Ba2FeO3 (space group Immm) by r²SCAN => average volume per atom 17.5 Å^3/atom
ScAl₅N₆ (space group P31m) by r²SCAN => average volume per atom 11.0 Å^3/atom
AuSn (space group Pnma) by GGA-PBEsol => average volume per atom 21.4 Å^3/atom [expt.: AuSn (P63/mmc): volume = 22.35 Å³/atom (diffraction)]
Zr₂NiGe (space group P2₁/m) by MACE-MPA-0 (machine-learned potential) => average volume per atom 18.1 Å^3/atom